{"formula": "trigonal MgHgZnS3", "sg": "P3m1", "xc": "PET-MAD-S 1.6 (machine-learned potential)", "V/N [A^3/atom]": 18.4}
{"formula": "SiO2", "sg": "P6522", "case": "+0.75% uniaxial strain along [0001]", "xc": "PBEsol", "V/N [A^3/atom]": 18.3, "lab value": "unstrained SiO2 (P3221): volume = 12.55 Å³/atom (diffraction)"}
{"formula": "α-Sn", "xc": "r2SCAN", "V/N [A^3/atom]": 35.2, "lab value": "volume = 34.19 Å³/atom (diffraction)"}
{"formula": "monoclinic Sm2Fe17C2", "sg": "C2/m", "xc": "PBE", "V/N [A^3/atom]": 12.8}
{"formula": "monoclinic K5SnAs3", "sg": "P21/c", "case": "biaxial ε∥ = -0.5%, (001) plane", "xc": "PBEsol", "V/N [A^3/atom]": 31.9, "lab value": "unstrained K5SnAs3 (P21/c): volume = 32.29 Å³/atom (293 K, diffraction)"}
{"formula": "Sn3Ge3Si4", "sg": "Imm2", "case": "+1.2% biaxial strain in the (100) plane", "xc": "PET-OMAD-S (machine-learned potential)", "V/N [A^3/atom]": 25.2}
{"formula": "trigonal Cd3SeTe2", "sg": "P3m1", "case": "P = 3 GPa", "xc": "bond-order (force field)", "V/N [A^3/atom]": 29.6}
{"formula": "orthorhombic Zn4S2SeTe", "sg": "Pmm2", "case": "biaxial ε∥ = -3%, (010) plane", "xc": "PBEsol", "V/N [A^3/atom]": 21.3}